Q: What does DFT-r2SCAN give for ZrSiS (P4/nmm, no. 129) (-1% biaxial strain in the (110) plane) (remark: without LO-TO splitting)?
A: The highest-frequency Γ mode without LO–TO splitting is 366 1/cm.
Measurements on unstrained ZrSiS (tetragonal PbFCl-type, P4/nmm) find a highest zone-centre phonon of 347 cm⁻¹ (single crystal, 300 K, Raman spectroscopy).

Q: What does WC give for PdCo$_3$Te$_8$ (C2/m, no. 12) (+1.6% uniaxial strain along [010])?
A: The density of states N(E) averaged over approximately E$_F$ ± 0.4 eV is 0.611 states/eV per atom.

Task: estimate the PET-OMAD-S (machine-learned potential) result for ordered Ba$_{0.5}$Sr$_{1.5}$Cd$_2$Bi$_2$S (Amm2, no. 38) (at 3 GPa).
Answer: volume 29.0 A^3/atom

Q: What does DFT-HSE06 give for SnNaCl$_3$ (Pm, no. 6) (on the lattice of CuSnCl3)?
A: The mean nearest-neighbour distance is 2.584 angstrom and the mean distance d$_{avg}$ of the 4 nearest atoms from the Na site is 2.600 angstrom.

Task: estimate the DFT-r2SCAN result for ordered Cd$_{0.4}$Hg$_{0.2}$Zn$_{0.4}$Te (R3m, no. 160) (R3m order with 10% unlike pairs).
Answer: volume 32.6 A^3/atom

Q: What does DFT-r2SCAN give for cubic BN?
A: The lattice parameter a is 3.613 angstrom, the ρ$_{calc}$ is 3.494 g/cm3 and the mean nearest-neighbour distance is 1.565 angstrom.
Measurements on it find a = 3.615 Å (cubic (fcc)) and a density of 3.49 g/cm³ (cubic (c-BN)).

Task: estimate the revTPSS result for Sn$_4$CSi$_3$ (Amm2, no. 38) (+1% biaxial strain in the (001) plane).
Answer: calculated E$_{gap}$ 0.00 eV

Task: estimate the DFT-HSE06 result for ScTlRb$_2$Cl$_6$ (P4/mmm, no. 123).
Answer: calculated E$_{gap}$ 0.00 eV

Task: estimate the GW (G₀W₀@r2SCAN) result for BiLi$_9$Sb$_2$ (Immm, no. 71) (+1.5% biaxial strain in the (001) plane) (remark: doubtful: the k-mesh, or the interpolation on it, may be too coarse).
Answer: calculated E$_{gap}$ 1.02 eV

Q: What does DFT-r2SCAN give for IrCo$_3$Ag$_4$Te$_8$ (R$\bar{3}$m, no. 166) (-3% biaxial strain in the (0001) plane)?
A: The ε$_⊥$ (normal to the (0001) plane) is 1.472 %.

Q: What does DFT-PBEsol give for half-Heusler IrNbGe (F$\bar{4}$3m, no. 216)?
A: The ν$_H$ is 0.330, the polycrystalline longitudinal sound velocity is 5.283 km/s, the speed of sound (shear waves, polycrystal) is 2.662 km/s and the θ$_D$ from elastic constants is 341.7 K.

Task: estimate the non-SCC DFTB+LJ (tight binding) result for C$_{22}$H$_{18}$B$_2$ (P2$_1$/c, no. 14) (at 8 GPa).
Answer: calculated minimum direct band gap 2.101 eV